Calculations on MnRh₂ in Pnma, #62 with DFT (r2SCAN) yield a maximum local magnetic moment of 3.68 μB, a saturation magnetisation μ_0M_s of 0.00 T, an unsigned degree of spin polarisation at EF of 0.0 % and a ferromagnetic stabilization energy relative to the lowest competing magnetic order of -153.1 meV per magnetic atom. Calculations on KMgP in P6₃/mmc, #194 with DFT (r2SCAN) yield a mass density of 1.90 g/cm3, a formation energy ΔEcp relative to the most competing phases of 150 meV atom⁻¹ and a cohesive energy of 2.65 eV atom⁻¹. Calculations on TmNiBe₂ in Cmcm, #63 with DFT-PBE yield a heat of formation of -0.3 eV atom⁻¹. With DFT (r2SCAN), we obtain for Nb₂Ru in I4/mmm, #139 a bulk modulus K of 227 GPa. With DFT-PBE, we obtain for Gd₂RhPd₃Sn₂ in R3m, #160 a volume per atom of 20 Å^3/atom. Calculations on KAuTe in P63/mmc with HSEsol yield a magnetization M of 0.0 μB per atom. Calculations on antiperovskite Ni₃InN with r2SCAN+rVV10 yield a mass density of 9.05 g/cm3, a formation energy ΔEcp relative to the most competing phases of -46 meV atom⁻¹, a cohesive energy of 4.61 eV atom⁻¹ and an electronic DOS g(EF) of 0.30 per eV per atom. With DFT-PBE, we obtain for Sc₂ZrCu₂Si₃ in Cmcm, #63 a magnetization M of 0.0 μB per atom. Calculations on HSBr in P2₁, #4 with rev-vdW-DF2 yield a mass density of 3.01 g/cm3 and a formation energy ΔEcp relative to the most competing phases of 95 meV atom⁻¹. Calculations on RbLu2F7 in C2/m with r2SCAN+rVV10 yield a mass density of 7.36 g/cm3, a formation energy ΔEcp relative to the most competing phases of 96 meV atom⁻¹ and a cohesive energy of 5.73 eV atom⁻¹. With hybrid DFT (HSE06), we obtain for Li2InAlS4 in I-4 a theoretical Eg (direct) of 4.08 eV. With r2SCAN+rVV10, we obtain for BaHfN₂ in P4/nmm, #129 a heat of formation of -1.6 eV atom⁻¹. With DFT (r2SCAN), we obtain for AgCuF₅ in P1̄, #2 a maximum local magnetic moment of 1.05 μB, a saturation magnetisation μ_0M_s of 0.00 T and a ferromagnetic stabilization energy relative to the lowest competing magnetic order of -116.2 meV per magnetic atom. Calculations on Li₂CoBr₄ in Cmmm, #65 with r2SCAN+rVV10 yield a heat of formation of -1.3 eV atom⁻¹. With DFT (r2SCAN), we obtain for Ni₈VS₈ in Fm3̄m, #225 a magnetization M of 0.0 μB per atom. Calculations on α-cesium lead triiodide with r2SCAN+rVV10 yield a volume per atom of 49 Å^3/atom. In the lab, CsPbI3 (Pnma) shows a volume of 47.46 Å³/atom (295 K, diffraction). Calculations on gallium tantalate in I4₁md, #109 with HSEsol yield a heat of formation of -2.6 eV atom⁻¹. With a learned potential, on a structure that the potential relaxed and DFT didn't, we obtain for BaBe₂P₂ in I4/mmm, #139 a MLIP-relaxed volume (no DFT relaxation) of 17.71 Å^3/atom, a MLIP formation energy (MLIP-relaxed structure, no DFT relaxation) of -0.879 eV atom⁻¹ and a MLP-predicted formation energy with respect to competing phases for a structure relaxed by the MLP only, without DFT of -170 meV atom⁻¹. Calculations on HfIr₃B₄ in P6₃/m, #176 with DFT-PBE yield a heat of formation of -0.5 eV atom⁻¹. Calculations on copper bismuth oxide in Pnnm, #58 with DFT (r2SCAN) yield a current spin polarization along the optimal direction of 0.0 %, a largest altermagnetic band splitting of 0.00 eV, an average AM spin splitting of 0.000 eV and a stabilization energy of the best altermagnetic state over the best non-altermagnetic state of -10.6 meV per magnetic atom. With DFT-PBE, we obtain for CaAl2Si2 in P-3m1 a magnetization M of 0.0 μB per atom. With r2SCAN+rVV10, we obtain for lutetia in Pnma, #62 a mass density of 11.21 g/cm3, a formation energy ΔEcp relative to the most competing phases of 85 meV atom⁻¹ and a cohesive energy of 7.38 eV atom⁻¹. In experiments on Lu2O3 (Ia-3), the density is 9.42 g/cm³ (theoretical density). With hybrid DFT (HSE06), we obtain for bismuth dioxide in P4₂/mnm, #136 a mass density of 8.80 g/cm3. With r2SCAN+rVV10, we obtain for Tl₂AuInSe₄ in I4/mcm, #140 a theoretical bandgap of 0.0 eV. Calculations on manganese sesquioxide in Iba2, #45 with r2SCAN+rVV10 yield a magnetization M of 0.0 μB per atom. With PBEsol, at 300 K with vibrations, we obtain for La3Lu4YO12 in Pm a PBEsol volume at room temperature including vibrational effects of 14.24 Å^3/atom. Calculations on fluorite titanium dioxide with DFT-PBE yield a mass density of 4.71 g/cm3, a formation energy ΔEcp relative to the most competing phases of 311 meV atom⁻¹ and a cohesive energy of 6.59 eV atom⁻¹. When TiO2 (phase not stated) is measured, the density is 4.25 g/cm³ (theoretical density) and the cohesive energy is 6.47 eV per atom. With r2SCAN+U, we obtain for Zn₂CrO₄ in I4̄2d, #122 a magnetization M of 0.0 μB per atom. Calculations on NaRa₂IO₆ in P6₃/mmc, #194 with DFT (r2SCAN) yield a heat of formation of -1.8 eV atom⁻¹. With r2SCAN+rVV10, we obtain for FrCuCl₃ in I4/mcm, #140 a heat of formation of -1.4 eV atom⁻¹. Calculations on W₉Ir₉B₂ in Imm2, #44 with DFT-PBE yield a heat of formation of -0.3 eV atom⁻¹. Calculations on Pt2TeCl6 in P-1 with hybrid DFT (HSE06) yield a theoretical bandgap of 2.6 eV.